Computed values

FePt2Ni9 (Cmmm, No. 65); PET-OMat-S (machine-learned potential); formation energy: -0.1 eV per atom
alpha2-Ti3Al; r2SCAN; formation energy: -0.3 eV per atom; vs measured: formation enthalpy = -100 kJ/mol, or -0.26 eV/atom
Li5HfP3 (C2/c); PBEsol (remark: doubtful: it includes the strain energy of another functional's geometry); formation energy: -0.8 eV per atom
AgSbO3 (R-3c, No. 167); PBE (remark: doubtful: it includes the strain energy of another functional's geometry); formation energy: -0.8 eV per atom
TiN; MS2 (remark: doubtful: it includes the strain energy of another functional's geometry); formation energy: -1.8 eV per atom; vs measured: formation enthalpy = -336 kJ/mol (NaCl type, 298 K)
SnPbSeTe (R3m, No. 160); vdW-DF-cx (remark: doubtful: it includes the strain energy of another functional's geometry); formation energy: -0.4 eV per atom
Y2PbZrO6 (R32, No. 155); PBE (remark: doubtful: it includes the strain energy of another functional's geometry); formation energy: -2.9 eV per atom
ordered W0.125Mo0.875N (P3m1, No. 156); PBE; formation energy: -0.4 eV per atom
CuAl2-type Ta2Ni; LDA (remark: doubtful: it includes the strain energy of another functional's geometry); formation energy: -0.2 eV per atom
ordered Hf0.5Zr0.5NbSi2 (Pmmm, No. 47); PBEsol; formation energy: -0.5 eV per atom
wurtzite CdTe (P63mc, No. 186); r2SCAN+rVV10 (remark: doubtful: it includes the strain energy of another functional's geometry); formation energy: -0.5 eV per atom; vs measured: CdTe (F-43m): formation enthalpy = -0.5317 eV/atom (298 K)
CsFeCrF6 (Imma, No. 74); PBE+U; formation energy: -3.0 eV per atom
LaTiSi (I41md, No. 109); PBEsol (remark: doubtful: it includes the strain energy of another functional's geometry); formation energy: -0.3 eV per atom
Fe4CoNi (Pm, No. 6); PBEsol; formation energy: 0.0 eV per atom
L12 ZnPt3; SCAN (remark: doubtful: it includes the strain energy of another functional's geometry); formation energy: -0.4 eV per atom
Li2PbNAs (P4/mmm, No. 123); PET-OMAD-S (machine-learned potential); formation energy: -0.1 eV per atom
BaRhAgIn2 (I4mm); PBEsol; formation energy: -0.3 eV per atom
IrNiGe (Pmn21, No. 31); optB88-vdW; formation energy: -0.1 eV per atom
PbV2P4O14 (P-1, No. 2); PBE+U; formation energy: -2.6 eV per atom
ordered Hg0.2Mg0.8Te (I-4, No. 82); vdW-DF-cx (remark: doubtful: it includes the strain energy of another functional's geometry); formation energy: -0.7 eV per atom
RuCo2Si6 (P-3m1); r2SCAN (remark: doubtful: it includes the strain energy of another functional's geometry); formation energy: -0.4 eV per atom
K3TaNb2O9 (P4mm, No. 99); LDA (remark: doubtful: it includes the strain energy of another functional's geometry); formation energy: -3.0 eV per atom
Ga2OTeI2 (Pmm2, No. 25); r2SCAN (remark: doubtful: it includes the strain energy of another functional's geometry); formation energy: -0.6 eV per atom
GaBAsSb (R3m, No. 160); r2SCAN+rVV10; formation energy: 0.2 eV per atom